Calculated properties

Within rVV10, NSe2O (P-1) (at 1 GPa) is found to have a volume of 18.4 Å³ per atom.

ZnGa2Se2 (R-3m) was studied in PET-OMat-S (machine-learned potential), where its volume equals 28.6 Å³ per atom.

Within r2SCAN+D3(BJ)-ATM, Sc3VO4Br4 (Fmm2) is found to have a volume of 19.8 Å³ per atom.

Within PET-OMat-S (machine-learned potential), SrHfV2O8 (P-3m1) is found to have a volume of 16.2 Å³ per atom.

MgCdZr2Zn2 (Imma) was studied in DFT (r2SCAN), where its volume equals 19.3 Å³ per atom.

In the lab, RbYS2 (R-3m) shows a volume of 26.95 Å³/atom (302 K, diffraction). RbYS2 (R3m) was studied in DFT (r2SCAN), where its volume equals 27.5 Å³ per atom.

RbScC2S5O (P1) was studied in DFT-PBEsol, where its volume equals 21.7 Å³ per atom.

Within r2SCAN+D3(BJ), Mo2WSe6 (Cm) (at 0.5 GPa) is found to have a volume of 20.3 Å³ per atom.